Calculated properties

At the rVV10 level, CaMgVI6 (P312) (-1% biaxial strain in the (0001) plane) shows a volume of 35.3 Å³ per atom.
According to PBEsol+SOC, Li2PbGeS4 (I-42m) (-2.4% uniaxial strain along [001]) has a calculated smallest direct gap of 1.616 eV.
As measured, FeB (Pnma) has a saturation moment per atom of 0.56 μB (extrapolated to 0 K). According to r2SCAN+rVV10, FeB (Cmcm) has a magnetic moment of 0.96 μB per atom.
At the PBEsol level, CdZn4Se4Te (R3m) (at 0.5 GPa) (remark: without LO-TO splitting) shows a highest zone-center phonon of 231 cm⁻¹.
According to HSE06, RuSn2 (I4/mcm) (-2% biaxial strain in the (110) plane) has a lowest optical phonon at the zone centre (negative if imaginary) of 71.02 cm⁻¹.
At the LDA level, NbNi6Ga (P-6m2) shows a formation energy of -0.30 eV per atom.
At the SCAN+rVV10 level, half-Heusler TiPtGe (+3% biaxial strain in the (110) plane) shows an energy relative to the unstrained cell of 28.59 meV/atom and a mean in-plane stress, positive in tension of 8.435 GPa.
According to PBEsol, Sr2ZnAsBi (P2_1/m) has a bulk modulus of 31 GPa.
When unstrained ZnO (P63mc) is measured, the volume is 11.90 Å³/atom (293 K, diffraction). At the Tersoff (force field) level, zinc blende ZnO (-0.8% uniaxial strain along [110]) shows a volume of 11.8 Å³ per atom.
According to r2SCAN+SOC, In4AlN2As3 (R3m) (on the lattice of Ga4AlN2As3) has a calculated band gap of 0.00 eV.
At the LAK level, Pd7Cu (Fm-3m) shows a volume of 15.9 Å³ per atom.
According to mBEEF, Al3P2As (Imm2) has a volume of 21.1 Å³ per atom.
At the optB88-vdW level, monoclinic Cu2SiS3 shows a formation energy of -0.57 eV per atom.
According to r2SCAN+D3(BJ), Na2YInO4 (P2/m) has a lowest optical phonon at the zone centre (negative if imaginary) of 108.6 cm⁻¹, a mean electronic relative permittivity of 3.491 and a long-wavelength refractive index (mean over directions) of 1.869.
At the HSE06 level, Fr2PI3Br2 (Cm) shows a formation energy of -1.02 eV per atom.
According to r2SCAN, ZrScFePd (I4/mmm) has a density of 7.230 g/cm³, a mean distance to the nearest neighbour of 2.776 Å, a lattice constant a of 4.583 Å, a lattice constant c of 13.05 Å, a mean distance from Zr to its 13 nearest neighbours of 2.966 Å and a mean distance from Sc to its 13 nearest neighbours of 2.965 Å.
According to SevenNet-l3i5 (machine-learned potential), Ru2NiAl3 (P4/mmm) has a volume of 13.1 Å³ per atom.
At the MACE-MPA-0 (machine-learned potential) level, LaAgIn3 (I4mm) (remark: without LO-TO splitting) shows a highest zone-center phonon of 183 cm⁻¹.
According to HISS, rock-salt InAs (Fm-3m) (-4.5% uniaxial strain along [110]) has a lowest optical phonon at the zone centre (negative if imaginary) of 93.65 cm⁻¹.
According to rSCAN, Sc6Ga2O (Fm-3m) has a formation energy of -1.06 eV per atom.
At the PBEsol level, LuZr2NbO8 (I-4) shows a static dielectric constant of 35.6.
Experiment gives LaFeO3 (orthorhombic perovskite, Pnma) at ambient pressure a saturation moment per atom of 0.0088 μB (single crystal, in a saturating field, weak ferromagnetic moment of canted antiferromagnet). According to PBEsol, rhombohedral LaFeO3 (R-3c) (at 5 GPa) has a magnetic moment of 0.54 μB per atom.
As measured, unstrained AgAlO2 (R-3m) has an optical gap of 3.6 eV (powder, diffuse reflectance). At the WC level, delafossite AgAlO2 (R-3m) (+1.5% shear strain between [0001] and [11-20]) shows a calculated band gap of 1.43 eV.
At the r2SCAN level, SrLaNi4 (F-43m) shows a density of states within about 0.2 eV of the Fermi level of 0.781 states/eV per atom, a Drude plasma energy (mean over directions) of 3.095 eV and a resistivity times mean free path, ρλ (mean over directions) of 14.01 10⁻¹⁶ Ω m².
According to rVV10, Pt3S4Se2 (P3m1) has a shear modulus (Hill average) of 33.50 GPa, a Young's modulus (Hill average) of 82.87 GPa, an elastic constant C11 of 178.6 GPa, an elastic constant C12 of 55.77 GPa, an elastic constant C13 of 31.80 GPa and an elastic constant C33 of 34.95 GPa.
According to MACE-MPA-0 (machine-learned potential), Zr4GaSi (I422) has an elastic constant C44 of 76.72 GPa, a Poisson's ratio (Hill average) of 0.268, a longitudinal speed of sound in a polycrystal of 5.365 km/s, a transverse speed of sound in a polycrystal of 3.020 km/s and an elastic Debye temperature of 369.9 K.
According to SevenNet-l3i5 (machine-learned potential), LaPtGa2Al (Imm2) (remark: without LO-TO splitting) has a highest zone-center phonon of 305 cm⁻¹.
At the LDA level, YInSc2Al2N6 (Cm) (+3% shear strain between [001] and [010]) shows a calculated band gap of 0.92 eV.
According to PBEsol, CsSrCO3F (P-6m2) (remark: without LO-TO splitting) has a highest zone-center phonon of 1434 cm⁻¹.
At the HSE06 level, Y2FeZnC (P4/mmm) (+3.6% uniaxial strain along [110], other dimensions held) shows a density of states within about 0.2 eV of the Fermi level of 0.347 states/eV per atom, an energy relative to the unstrained cell of 11.66 meV/atom and a uniaxial stress, positive in tension of 5.692 GPa.
According to r2SCAN, MgZnO2 (Pmmn) (+2% biaxial strain in the (100) plane) has a mean lattice thermal conductivity at 300 K of 9.933 W/(m K) and a mean lattice thermal conductivity at 300 K with a single isotope of each element of 10.06 W/(m K).
According to PBEsol, SrPt2Al (R-3m) has a lowest optical phonon at the zone centre (negative if imaginary) of 85.69 cm⁻¹, a resistivity from phonons at 300 K (in the basal plane) of 9.061 μΩ cm, a resistivity from phonons at 300 K (along c) of 38.50 μΩ cm, an electron-phonon coupling constant λ of 0.279 and an electrons' mean free path at 300 K of 12.72 nm.